Crystal	Symmetry	System	Functional	Computed energy band gap [eV]	expt.
CaCd2As2	P-3m1	-	PBE	0.20	-
rock-salt SrS	-	at a pressure of 8 GPa	GW (G0W0@PBE)	3.49	SrS (Fm-3m) at ambient pressure: band gap 4.1 eV
ordered Sc0.5In0.5N	P4/mmm	+1.8% [001]/[110] shear strain	PBEsol	0.58	-
layered LiRhO2	R-3m	-3% biaxial strain in the (0001) plane	GW (G0W0@PBEsol)	2.63	-